orthorhombic BaSnTi$_{2}$O$_{6}$ in No. 25 | r²SCAN (remark: doubtful) | directionally averaged hole effective mass (harmonic mean) 0.999 m0
monoclinic Nb$_{3}$WC$_{2}$ in No. 8, ε_[001] = +1%, uniaxial | SCAN | computed electronic band gap 0.00 eV
trigonal Hg$_{2}$STe in No. 156, under biaxial strain of -1% in the (0001) plane | LDA | cell volume per atom 28.7 Å^3/atom
monoclinic RuIrCu$_{4}$Al$_{6}$ in No. 10 | PBEsol | E$_{form}$ -0.27 eV per atom
MoSeTe in R3m, +2.4% biaxial strain in the (0001) plane, other dimensions held | LDA | strain energy per atom 15.44 meV per atom | ⟨σ$_{∥}$⟩ (tension positive) 4.458 GPa
orthorhombic SnGe$_{2}$SiO$_{8}$ in No. 47, biaxially strained by +1.5% in the (001) plane, cell otherwise fixed | PBE (remark: without LO-TO splitting) | highest optical phonon frequency at Γ 813 cm-1
monoclinic W$_{3}$Ge$_{2}$Si$_{4}$ in No. 8 | PET-OMat-S (machine-learned potential) | bulk modulus 198 GPa
WSe2, sheet | PBE | valence band maximum below the vacuum level 5.10 eV
trigonal WMo$_{7}$N$_{8}$ in No. 156, under biaxial strain of -1.5% in the (0001) plane | PBE | lattice parameter along the a axis 5.658 angstrom | c-axis length 5.719 angstrom | crystal density 10.13 g cm⁻³ | average nearest-neighbor distance 2.141 angstrom | minimum first-shell coordination distance d$_{min}$ of N 2.120 angstrom | maximum first-shell N–neighbour separation r$_{max}$ 2.213 angstrom
trigonal VTa$_{2}$C$_{3}$ in No. 164, constrained to the HfTa$_{2}$C$_{3}$ lattice | revPBE | electronic density of states near the Fermi level (within about 0.4 eV) 0.467 states/eV per atom
rutile tin(IV) oxide, under biaxial strain of -1% in the (110) plane | SevenNet-0 (machine-learned potential) | cell volume per atom 12.4 Å^3/atom [measured: unstrained SnO2 (P42/mnm): volume 11.92 Å³/atom (diffraction)]
LiNbBr3 in P63/mmc | PBEsol | E$_{form}$ -0.92 eV per atom
rhombohedral strontium disilicide in No. 166 | PBE (remark: doubtful: it includes the strain energy of another functional's geometry) | E$_{form}$ -0.32 eV per atom [measured: SrSi2 (I41/amd): formation enthalpy -120.9 kJ/mol, or -0.4177 eV/atom (298 K, Knudsen effusion mass spectrometry and weight loss)]
BiSbTe$_{3}$, 2D slab, +1.5% in-plane biaxial strain | rSCAN | directionally averaged hole effective mass (harmonic mean) 0.630 m0
Fe5CoPtNi in P4/mmm, -1.6% uniaxial strain along [010] | PBE | magnetic moment 1.92 μB per atom
tetragonal La$_{2}$AsO$_{2}$ in No. 139 | PBEsol | crystal density 6.159 g cm⁻³ | average nearest-neighbor distance 2.564 angstrom | lattice parameter along the a axis 3.940 angstrom | c-axis length 13.36 angstrom | mean distance d$_{avg}$ of the 20 nearest atoms from the As site 3.732 angstrom
gallium monosulfide, 2D slab, +1.2% in-plane biaxial strain | WC | computed E$_{g}$^dir 2.413 eV
cubic MnGa in No. 198 | r²SCAN+rVV10 | magnetic moment 1.57 μB per atom
cubic PbZr$_{3}$O$_{4}$F$_{6}$ in No. 225, under 4 GPa pressure | PET-OMAD-S (machine-learned potential) | cell volume per atom 11.3 Å^3/atom
monoclinic CrPtO$_{2}$ in No. 12 | PBE | largest local magnetic moment (spin contribution) 2.595 Bohr magnetons
orthorhombic Sc$_{3}$In$_{2}$N$_{5}$ in No. 71 | rev-vdW-DF2 | computed electronic band gap 0.98 eV
ScSnGeSbSe5 in P3m1, -1% biaxial strain in the (0001) plane | r²SCAN0 | computed electronic band gap 1.32 eV
HgZnSeTe in P3m1 | PBEsol | cell volume per atom 28.4 Å^3/atom
CoFe2Ni in Pmm2 | EAM (force field) | Voigt–Reuss–Hill shear modulus 39.14 GPa | Young's modulus (Voigt–Reuss–Hill average) 107.8 GPa | Poisson's ratio (Voigt–Reuss–Hill average) 0.377 | longitudinal wave velocity of the polycrystalline aggregate 4.843 km/s | polycrystalline transverse sound velocity 2.155 km/s | Θ$_{D}$ (elastic) 322.7 K
Zr₂SSeTe₂ in #156 | rev-vdW-DF2 | electronic density of states near the Fermi level (within about 0.2 eV) 0.221 states/eV per atom
cubic lead hafnium oxide | r²SCAN | E$_{form}$ -2.83 eV per atom
anatase titanium(IV) oxide in No. 141, under biaxial strain of +1% in the (001) plane | LDA | computed E$_{g}$^dir 2.325 eV [measured: unstrained TiO2 (anatase, I41/amd): smallest direct gap 3.5 eV]
orthorhombic Rb$_{3}$LiGe$_{4}$ in No. 62 | PET-OMat-S+D3(BJ) (machine-learned potential) | E$_{form}$ -0.25 eV per atom
tetragonal Cd$_{2}$ZrTiO$_{6}$ in No. 123 | PBEsol (remark: doubtful) | electronic density of states near the Fermi level (within about 0.2 eV) 0.047 states/eV per atom
orthorhombic Sr$_{2}$Ni$_{3}$O$_{5}$ in No. 71 | r²SCAN | largest local magnetic moment (spin contribution) 1.550 Bohr magnetons
cubic strontium titanium oxide, under 10 GPa pressure | PBEsol (remark: doubtful) | directionally averaged hole effective mass (harmonic mean) 1.075 m0
trigonal PbCaSb$_{4}$O$_{12}$ in No. 162 | MACE-MPA-0 (machine-learned potential) | Voigt–Reuss–Hill shear modulus 48.39 GPa | Young's modulus (Voigt–Reuss–Hill average) 123.8 GPa | elastic stiffness coefficient c$_{11}$ 220.8 GPa | elastic stiffness coefficient c$_{12}$ 95.71 GPa | elastic stiffness coefficient c$_{13}$ 46.64 GPa | elastic stiffness coefficient c$_{33}$ 103.6 GPa